First-principles data

According to PBEsol, BaSrTi2O6 (space group Fm-3m) (remark: doubtful) has a hole mass (harmonic mean over directions) of 1.105 m_e. According to r2SCAN, orthorhombic Bi1 La2 O4 Sb1 Te2 (space group Amm2) has a calculated smallest direct gap of 1.293 eV. At the r2SCAN level, Pb2Sn2MgCdS6 (space group C2) shows a mean distance from the S site to its 6 nearest neighbours of 2.876 Å. As measured, PdTe (P63/mmc) has a Debye temperature of 213 K (NiAs-type hexagonal, single crystal, calorimetric, low-temperature specific heat). According to LDA, kotulskite (PdTe) (space group P63/mmc) has an elastic Debye temperature of 207.2 K. At the r2SCAN level, Sc8Ru6CoRh (space group Cmmm) shows a longest distance from Ru to its first shell of neighbours of 2.769 Å. According to LDA+U+SOC, rhombohedral Al1 O3 Ti1 (space group R3m) (remark: doubtful) has a hole mass (harmonic mean over directions) of 5.513 m_e. At the LDA level, CdI2-type VTe2 (non-spin-polarized) shows a density of states within about 0.4 eV of the Fermi level of 0.762 states/eV per atom and an energy relative to the ferromagnetic start of 0.00 meV per V atom. According to SOGGA11, RbTlRuF6 (space group F-43m) (on the lattice of KTlRuF6) has a net magnetic moment of 0.22 μB/atom. According to HSE06, hexagonal B3 Re1 U1 (space group P63/mmc) (uniaxial ε_[11-20] = +2.4%, ε⊥ = 0) (remark: doubtful: the average over energy may be far from the value at the Fermi level itself, and can even change the other way) has a density of states within about 0.2 eV of the Fermi level of 0.286 states/eV per atom. Experimentally, Ba1 F6 Ir1 (R-3) has a volume of 14.38 Å³/atom (293 K, diffraction). According to SevenNet-0 (machine-learned potential), rhombohedral Ba1 F6 Ir1 (space group R-3m) has a volume of 15.6 Å³/atom. According to r2SCAN, Pb3Sn3S2Te4 (space group P4mm) has a volume of 31.5 Å³/atom. According to PBEsol, ZrCoGe (space group P63/mmc) has a lowest optical phonon at the zone centre (negative if imaginary) of -122.6 cm⁻¹.